Simulation summary

KSr<sub>2</sub>TaO<sub>5</sub> [Immm]
functional: DFT-r2SCAN
shear modulus: 51 GPa
Young's modulus: 132 GPa

BaAg<sub>4</sub>Se<sub>3</sub> [Cmcm]
functional: r²SCAN+rVV10
formation energy: -0.69 eV/atom

A15 V<sub>3</sub>Sb
functional: DFT-r2SCAN
shear modulus: 86 GPa
Young's modulus: 225 GPa

Ga4As3P [P-43m]
functional: DFT-HSE06
computed least direct gap: 1.67 eV
experiment: Ga4As3P (alloy, F-43m): band gap = 1.72 eV (film, photoluminescence)